Simulation summary

Task: estimate the r²SCAN+D3(BJ)-ATM result for ordered Hg0.25Zn0.75S in Cm, No. 8 (pressurized to 2 GPa).
Answer: volume per atom 20.3 Å³/atom

Q: What does DFT-HSE06 give for Zn3WN4 in I-42m, No. 121 (biaxially strained by -1% in the (100) plane)?
A: The theoretical bandgap energy is 3.25 eV.
Measurements on unstrained Zn3WN4 (Pmn21) find a band gap of 4.0 eV (powder, diffuse reflectance).

Task: estimate the r²SCANh result for InGaAlN3 in P3m1, No. 156 ([0001] axis strained uniaxially by +1%).
Answer: theoretical min. direct gap 1.778 eV

Q: What does MACE-MPA-0 (machine-learned potential) give for Ba2AlAu in Amm2, No. 38 (remark: without LO-TO splitting)?
A: The highest-frequency Γ mode without LO–TO splitting is 242 cm^-1.

Q: What does DFT-PBEsol give for HfZr4TaN6 in P3m1, No. 156?
A: The c33 is 559.5 GPa, the c44 is 136.7 GPa, the Poisson's ratio (Voigt–Reuss–Hill average) is 0.251, the speed of sound (longitudinal, polycrystalline) is 7.196 km/s, the transverse acoustic velocity vT in polycrystalline form is 4.151 km/s and the Debye temperature derived from elastic moduli is 608.7 K.

Q: What does DFT-r2SCAN give for Cs2GeClBr5 in I4mm, No. 107?
A: The me* is 0.47 m_0.

Q: What does HSE03 give for RbICl2 (rubidium dichloroiodate) in R-3m, No. 166?
A: The me* is 0.88 m_0.

Task: estimate the DFT-r2SCAN result for KTlH2F4 in I422, No. 97.
Answer: me* 0.93 m_0

Task: estimate the TM result for CdMgSTe in Pmm2, No. 25 (biaxially strained by -1.5% in the (100) plane).
Answer: volume per atom 27.9 Å³/atom

Q: What does r²SCAN+rVV10 give for Mg6TiO8 in Fm-3m, No. 225 ([001] axis strained uniaxially by -1.5%)?
A: The strain energy is 1.781 meV/atom and the uniaxial stress (tension positive) is -3.684 GPa.

Task: estimate the HISS result for fluorite-type CoSi2 in Fm-3m.
Answer: frequency of the lowest Γ-point optical mode (negative values denote imaginary frequencies) 346.6 cm^-1

Task: estimate the DFT-HSE06 result for CsF2 in I4/mmm, No. 139 (strained +1.8% in shear between [110] and [001]).
Answer: mean density of states in a window of roughly ±0.2 eV centred on EF 0.401 states/eV per atom, average Fermi velocity 5.769 10⁵ m/s, strain energy 0.178 meV/atom and shear stress 0.146 GPa

Task: estimate the PET-OMAD-S+D3(BJ) (machine-learned potential) result for 2H-tungsten(IV) selenide (strained +1.5% in shear between [11-20] and [0001]).
Answer: frequency of the lowest Γ-point optical mode (negative values denote imaginary frequencies) 28.62 cm^-1

Task: estimate the DFT-HSE06 result for Ge3TiO8 in Pmmm.
Answer: theoretical min. direct gap 3.036 eV

Task: estimate the rev-vdW-DF2 result for SrCu2SiS3Se in P1, No. 1.
Answer: me* 0.43 m_0

Task: estimate the DFT-HSE06 result for BeZnSTe in R3m, No. 160 ([0001] axis strained uniaxially by +0.8%).
Answer: theoretical min. direct gap 1.718 eV